Calculated properties

r²SCAN+rVV10 predicts that GaSnO(BO3) [Pbcn] has a volume of 11.6 Å^3/atom. DFT (r2SCAN) predicts that Cs₃LiAg₂Te₃ [P3m1] has an electronic part of the relative permittivity at the r²SCAN level of 5.51. DFT (r2SCAN) predicts that LuPtP [P6̄m2] has a width of the hyperbolic energy window of 0.00 eV, a C* of 6, a color coordinate L* of 72, an a* of 1, a CIE b* of 6 and a minimum plasma energy over polarizations of 4.55 eV. r²SCAN+rVV10 predicts that BaPb₂Sb [P4/mmm] has a width of the hyperbolic energy window of 0.00 eV, a C* of 3, a color coordinate L* of 88, an a* of -1, a CIE b* of 2 and a minimum plasma energy over polarizations of 5.17 eV. DFT (r2SCAN) gives B-Nb₂O₅ a volume of 12.1 Å^3/atom. Experimentally, it has a volume of 11.91 Å³/atom (diffraction). DFT (PBEsol) predicts that LaGaSi [I4₁md] has a resistivity of a square wire of width 8 nm at 300 K of 106.2 μΩ-cm. the Bethe-Salpeter equation (on r²SCAN's bands) gives CsRbO [F4̄3m] a lowest singlet exciton binding energy from the Bethe–Salpeter equation of 0.639 eV, a first bright exciton energy above S_1 of 356 meV and an exciton singlet–triplet splitting of 3.9 meV. DFT (PBEsol) predicts that HoCuSnCl₆ [R3] has a maximum longitudinal piezoelectric constant e_33 of 0.62 C/m², a maximum longitudinal piezoelectric coefficient d_33 of 31.2 pC/N, a piezoelectric voltage coefficient g_33 along the direction of its maximum of 217.7 mV m/N, a max. piezoelectric shear coefficient d_shear of 27.2 pC/N, a hydrostatic charge constant (d_h) of 23.9 pC/N and a maximum electromechanical coupling coefficient k_t² of 11.2 %. r²SCAN+rVV10 gives CsAs [P-62m] an E_form of -0.47 eV atom⁻¹. DFT (r2SCAN) gives chalcopyrite ZnSiP₂ a crystal density of 3.41 g/cm3, an energy relative to competing phases of -156 meV atom⁻¹ and an E_coh of 3.63 eV atom⁻¹. In experiments on it, the density is 3.39 g/cm³ (X-ray). DFT (r2SCAN) predicts that GaVO₄ [I4̄] has a crystal density of 2.62 g/cm3, an energy relative to competing phases of 37 meV atom⁻¹ and an E_coh of 5.44 eV atom⁻¹. r²SCAN+rVV10 gives PtBe [Pm3̄m] a net magnetic moment μ of 0.00 μB per atom. DFT (r2SCAN) gives LiScAu2 [Fm-3m] a solar absorption efficiency of a flat surface of 27 %, a −ε_1/ε_2 at 633 nm of 0.99, an optical reflectivity at a wavelength of 633 nm of 63 %, a T_vis (daylight, 10 nm thick film) of 45 %, a reflectance difference between polarizations at 633 nm of 0 points and an ω_p,mid/ω_p,max (principal values) of 1. r²SCAN+rVV10 predicts that KCuP₃ [Fmmm] has a crystal density of 2.54 g/cm3, an energy relative to competing phases of 164 meV atom⁻¹ and an E_coh of 3.35 eV atom⁻¹. hybrid DFT (HSE06) predicts that Cs₂NaGaP₂ [Ibam] has a calculated direct gap E_g^dir of 2.20 eV. r²SCAN+rVV10 gives In₅S₂Cl [I4/mcm] a crystal density of 5.47 g/cm3, an E_coh of 3.01 eV atom⁻¹ and a density of states at the Fermi level of 0.05 per eV per atom. DFT (r2SCAN) gives NaGaS₂ [C2/c] a net magnetic moment μ of 0.00 μB per atom. DFT (LDA) predicts that LaRh3B2 [P6/mmm] has an absorption length at 30.4 nm (TDDFT) of 15.8 nm, an absorption length at 58.4 nm (TDDFT) of 5.9 nm, a R(30.4 nm) from TDDFT of 1.84 % and a R(58.4 nm) from TDDFT of 16.4 %. r²SCAN+rVV10 predicts that LiGaH₄ [I4₁/amd] has a calculated direct gap E_g^dir of 4.83 eV. r²SCAN+rVV10 gives KCu₈Se₈ [P3̄m1] a minimum plasma energy over polarizations of 1.05 eV, a solar absorption efficiency of a flat surface of 54 %, a −ε_1/ε_2 at 633 nm of 0.00, an optical reflectivity at a wavelength of 633 nm of 30 %, a T_vis (daylight, 10 nm thick film) of 67 % and a reflectance difference between polarizations at 633 nm of 7 points. rev-vdW-DF2 gives LaBiSe [P4/nmm] a volume of 29.3 Å^3/atom. r²SCAN+rVV10 predicts that LaPSeS₃ [I4₁cd] has a volume of 25.4 Å^3/atom. r²SCAN, for the best-conducting or the mean polarisation predicts that Na₂Li₂Cu₄S₅ [R3̄m] has a lowest plasmon excitation energy (polarization-averaged or polarized along the best-conducting direction) of 2.00 eV. a learned potential, quasi-harmonic to first order, on a structure that the potential relaxed and DFT didn't predicts that Gd₃TiBi₅ [P6₃/mcm] has an axial thermal expansivity (1/c)(dc/dT) at 300 K from an ML potential of 17.2 ppm/K. DFT (r2SCAN) gives SrPd₂Cd₂ [I4/mmm] a solar absorption efficiency of a flat surface of 33 %, a −ε_1/ε_2 at 633 nm of 0.80, an optical reflectivity at a wavelength of 633 nm of 65 %, a T_vis (daylight, 10 nm thick film) of 38 % and a reflectance difference between polarizations at 633 nm of 4 points. r²SCAN, of the electrons alone, at long wavelengths gives rhombohedral K₂LiAlF₆ [R3̄m] a birefringence of 0.002 and a refractive index n of 1.415. Measurements on K2LiAlF6 (phase not stated) find a refractive index of 1.39 (single crystal, at 589 nm, along c). r²SCAN, of the electrons alone, at long wavelengths predicts that PbGeTe₂ [R3m] has a birefringence of 0.154 and a refractive index n of 5.540. DFT (r2SCAN) gives LiZnInS₂ [R3m] a volume of 20.1 Å^3/atom. DFT (r2SCAN) predicts that Ba₂NbSbO₆ [R3] has an electron effective mass m* of 1.32 m0. DFT (r2SCAN) gives LiLa₄AgO₈ [Cmmm] a conduction-band density of states effective mass of 3.07 m0, a lightest principal electron mass of 0.81 m0, a CB to CB+1 separation ΔE at the CBM k-point of 3.82 eV, a valence-band DOS effective mass of 5.01 m0, a m_h* along the lightest direction of 1.90 m0 and an effective hole mass m_h* along the direction of largest mass of 3.14 m0. PBEsol with the coupling to phonons predicts that Th₂Pb [I4/mcm] has a linear specific heat coefficient of 7.85 mJ/(mol K²). PBEsol, fully quasi-harmonic gives ZnPd₂AuO₆ [Cmmm] a full-QHA α_V/3 at 300 K (PBEsol) of 7.4 ppm/K.